DFT results

Compound; Symmetry; System; Method; Remark; Magnetic moment [μB per atom]; measured
tetragonal Co3 W1 (100) surface; I4/mmm; 7.1 Å slab; GGA-PBEsol; -; 0.36; -
orthorhombic Co2 Cr1 (010) surface; Cmcm; 12.8 Å slab; GGA-PBEsol; -; 0.30; -
HfNi8; I4/mmm; -; vdW-DF-C09; -; 0.19; -
cubic Co2 Fe1 Ge1; Fm-3m; -; MS2; -; 1.47; saturation moment per atom = 1.385 μB (full-Heusler)
tetragonal Co3 Si1 (101) surface; I4/mcm; 6.0 Å slab; r²SCAN; -; 1.03; -
Er3GaO; Pm-3m; -; r²SCAN-L; -; 1.50; -
Co1 Ir3 Ru1; -; (001) thin film, thickness: approx. 10 Å, indexing: ordered cell, substitution: Ni for outermost Ir; r²SCAN; -; 0.71; -
tetragonal Ba1 Mn1 P2 Rh1 (100) surface; I-4m2; 3.9 Å slab; SOGGA; -; 0.65; -
orthorhombic Co2 Ir1 Ni3 Rh2; Fmmm; -; BEEF-vdW; -; 0.88; -
CoNi2Al2; -; (001) film, about 7 Å thick (on the ordered crystal's own axes), with Cu for the outermost Ni; HSE; -; 0.10; -
Fe1 P1 Re1; -; (010) thin film, thickness ≈ 8 Å; HSE; -; 0.66; -
hexagonal C1 Co1 Zr1; P-62m; -; r²SCAN+SOC; -; 0.38; -
tetragonal Ge2 Nb1 Ni1 (101) surface; P4/nmm; 10.1 Å slab; HSE12s; -; 0.36; -
NiCu5; P-3m1; (11-20) surface, 5.0 Å film; HSE; -; 0.17; -
Co2Pt; C2/m; (100) surface, 7.7 Å film; r²SCAN; -; 1.49; -
F4 Ni1 Sr1; -; (010) thin film, thickness: approx. 7 Å, indexing: ordered cell, substitution: Cl for outermost F; HSE12s; -; 0.33; -
Co1 Fe1 Mn2; -; (11-20) thin film, approximately 7 Å thick, with Ti on the outermost Mn sites; GGA-PBEsol; doubtful; 0.77; -
TbTl3; Pm-3m; (111) surface, 5.4 Å film; r²SCAN; not the ground state; 1.46; -
tetragonal Ni6 Rh1 W1; I4/mmm; -; HSE; -; 0.57; -
monoclinic B2 C2 Fe1 Mn3; Pm; -; r²SCAN+SOC; -; 1.43; -
Sc4Ru3Co; I4/mmm; (100) surface, 4.4 Å film; HSE03; -; 0.23; -
orthorhombic iron monoaluminide (FeAl); Imma; -; rMS-RPBEl; -; 1.01; -
Rb2TiF5; Immm; (010) surface, 6.3 Å film; r²SCAN+D3(BJ)-ATM; -; 0.12; -
V2CrB6; P6/mmm; -; r²SCAN; -; 0.15; -
tetragonal P1 Te1 U1 (100) surface; I4/mmm; 8.0 Å slab; MS-B86bl; -; 0.28; -
double perovskite Ca2FeMoO6 (010) surface; -; 5.5 Å slab; r²SCAN; -; 0.40; -
MgV4S8; F-43m; (001) surface, 4.9 Å film; PBEsol+SOC; -; 0.46; -
orthorhombic Co1 La1 Sr1 (100) surface; Cmcm; 7.8 Å slab; GGA-PBEsol; -; 0.08; -
Ba2IrBiO6; P-1; -; r²SCAN; doubtful; 0.20; -
SrMn2Si2; Fmmm; -; optB86b-vdW; doubtful: the result may owe much to the strain of another method's geometry; 1.16; -
tetragonal C2 Ge1 Mn6 Si1; I-42m; -; r²SCAN; -; 1.47; -
rhombohedral Nb1 Te8 V3; R-3m; freestanding sheet, 1 layer thick; DFT-LDA; -; 0.25; -